r²SCAN+D4 run on ZnAl2O4 spinel (Fd-3m) finished: highest Γ-point phonon frequency including LO-TO splitting = 837 cm^-1
vdW-DF2 run on rock salt LaSb finished: volume = 38.0 A^3/atom; vs measured: volume = 33.93 Å³/atom (diffraction)
HSEsol run on delafossite AlCuO2 (R-3m) finished: theoretical smallest direct band-gap energy Eg,dir = 3.91 eV
vdW-DF2 run on Fe3Y (R-3m) finished: lattice constant a = 5.212 Å, lattice parameter c = 24.757 Å; vs measured: a = 5.133, c = 24.6 Å (PuNi3 type)
OFR2 run on Ta (Im-3m) finished: net magnetic moment μ = 0.00 μB/atom
PBE0 run on zircon-type VErO4 finished: volume = 12.9 A^3/atom; vs measured: volume = 13.17 Å³/atom (diffraction)
DFT-PBE run on hexagonal close-packed Zn finished: volume = 15.2 A^3/atom; vs measured: volume = 15.21 Å³/atom (diffraction)
PBE+D3 run on alpha-AlCe3 finished: volume = 24.0 A^3/atom; vs measured: volume = 29.27 Å³/atom (diffraction)
PBE+D3 run on B2 IrZr finished: ΔHf = -0.79 eV atom⁻¹
optB88-vdW run on diamond cubic Sn finished: volume = 36.5 A^3/atom; vs measured: volume = 34.19 Å³/atom (diffraction)
DFT-r2SCAN run on Na2B8O13 (P21/c) finished: volume = 10.4 A^3/atom; vs measured: volume = 10.70 Å³/atom (diffraction)
r²SCAN+rVV10 run on matlockite-type BiOI finished: highest Γ-point phonon frequency including LO-TO splitting = 497 cm^-1
RPBE run on Ce15B8N25 (R-3c) finished: theoretical bandgap energy = 0.00 eV
MACE-MPA-0 (a learned potential that was trained on PBE), at its own relaxed structure and not DFT's run on orthorhombic Sb2Se3 (Pnma) finished: ΔHf = -0.27 eV atom⁻¹; vs measured: formation enthalpy = -127 kJ/mol (orthorhombic)
r²SCAN0 run on antifluorite K2Se, lattice parameters and atomic positions from r2SCAN+rVV10 finished: theoretical bandgap energy = 3.92 eV
DFT-r2SCAN run on rhombohedral Bi2Se3 (R-3m) finished: ΔHf = -0.43 eV atom⁻¹; vs measured: formation enthalpy = -145.5 kJ/mol, or -0.3016 eV/atom (298.15 K, selected average of experimental determinations)
r²SCAN+D3 run on CeTl2P2S7 (P21/c) (remark: D3 may have made this false) finished: volume = 25.3 A^3/atom; vs measured: volume = 25.06 Å³/atom (175 K, diffraction)
vdW-DF2 run on ErPdSb (F-43m) finished: B0 = 74 GPa
MS2 run on Co3LuB2 (P6/mmm) finished: longitudinal acoustic velocity (vL) = 6.44 km/s, shear sound velocity = 3.85 km/s, θD = 580 K; vs measured: Debye temperature = 476 K (calorimetric, specific heat)
r²SCANh run on Tl2TeI6 (P21/c) finished: lattice constant a = 7.862 Å, lattice constant b = 8.571 Å, lattice parameter c = 13.704 Å, β = 124.27 °; vs measured: a = 7.765, b = 8.174, c = 13.756 Å (X-ray powder diffraction, on the paper's own axes)
optB88-vdW run on MnGeAs2 (I-42d) finished: theoretical bandgap energy = 0.50 eV
rev-vdW-DF2 run on ZnBr2 (I41/acd) finished: lattice constant a = 11.253 Å, lattice parameter c = 22.008 Å; vs measured: a = 11.389, c = 21.773 Å (diffraction)
vdW-DF3-opt2 run on GaCr2C (P63/mmc) finished: ΔHf = -0.17 eV atom⁻¹
PBE+D3 run on BaEr2ZnO5 (Pnma) finished: lattice constant a = 12.236 Å, lattice constant b = 5.671 Å, lattice parameter c = 7.017 Å; vs measured: a = 12.303, b = 5.697, c = 7.048 Å (diffraction, on the paper's own axes)
DFT-r2SCAN run on Rb2CO3 (P21/c) finished: lattice constant a = 5.866 Å, lattice constant b = 10.044 Å, lattice parameter c = 7.399 Å, β = 98.32 °
r²SCAN0 run on xenotime TbPO4 finished: lattice constant a = 6.894 Å, lattice parameter c = 6.019 Å; vs measured: a = 6.941, c = 6.07 Å (zircon)
r²SCAN+D3 run on zinc blende AgI finished: volume = 34.8 A^3/atom; vs measured: volume = 34.31 Å³/atom (diffraction)
revPBE run on B2 MgY (Pm-3m) finished: ΔHf = -0.11 eV atom⁻¹; vs measured: formation enthalpy = -25.2 kJ/mol (powder)
HSE06+D3 run on face-centered cubic Au finished: B0 = 181 GPa; vs measured: bulk modulus = 171 GPa
BLYP run on TiCoO3 (R-3) finished: electronic dielectric constant = 12.9; vs measured: electronic permittivity = 4.08 (ilmenite, single crystal, along c, 300 K, far-infrared reflectivity fit)
DFT-HSE06 run on monoclinic WO3 (P21/c) finished: ΔHf = -2.12 eV atom⁻¹; vs measured: formation enthalpy = -842.9 kJ/mol, or -2.184 eV/atom
optB86b-vdW run on Pd3P2S8 (P-3m1) finished: volume = 22.9 A^3/atom; vs measured: volume = 22.54 Å³/atom (diffraction)